First-principles data

## ordered PdGe0.5Si0.5 [#31]
DFT-PBE results
lattice constant a: 3.461 Å
lattice constant b: 5.829 Å
lattice constant c: 6.276 Å
density: 8.226 g/cm³
mean distance to the nearest neighbour: 2.498 Å
shortest distance between two atoms: 2.454 Å

## ordered Cd0.2Zn0.8Se [#160]
DFT-PBEsol results
lattice constant a: 4.041 Å
lattice constant c: 49.84 Å

## L12 MnNi3
DFT-PBEsol results
lattice constant a: 3.505 Å
expt.: a = 3.593 Å (L1_2)

## 4H-SiC [P63mc]
DFT (LDA) results
lattice constant a: 3.063 Å
lattice constant c: 10.03 Å
density: 3.269 g/cm³
mean distance to the nearest neighbour: 1.875 Å
shortest distance between two atoms other than H: 1.874 Å
expt.: a = 3.08 Å (4H, may contain about 1 at% Al, X-ray diffraction), density = 3.21 g/cm³ (mixed 4H and 6H, ceramic, sintered with 1.5 wt% C added, about 0.6 wt% O in powder)

## monoclinic KO3Cl, F(Cl), on 1 of 8 sublattice sites
DFT-r2SCAN results
lattice constant a: 4.655 Å
lattice constant b: 5.551 Å
lattice constant c: 6.987 Å
mean distance from the doped site to its 3 nearest neighbours: 2.038 Å
change in volume per atom: 0.443 %

## In2SeS, Sb substituting for Se in a sheet, 1 in 8
DFT-PBEsol results
lattice constant a: 3.963 Å
lattice constant b: 6.859 Å
height between the outermost atoms: 5.553 Å
mean distance from the doped site to its 3 nearest neighbours: 2.750 Å
change in area per atom: 2.232 %

## Ba4Ti2PtO10 [#64]
DFT-PBEsol results
lattice constant a: 5.743 Å
lattice constant b: 13.27 Å
lattice constant c: 13.05 Å
expt.: a = 5.77, b = 13.33, c = 13.09 Å (on the paper's own axes)

## PdAl, slab model of the (001) surface, thickness ≈ 7 Å
DFT-PBE results
lattice constant a: 4.905 Å
lattice constant b: 4.905 Å
mean distance to the nearest neighbour: 2.561 Å
height between the outermost atoms: 5.580 Å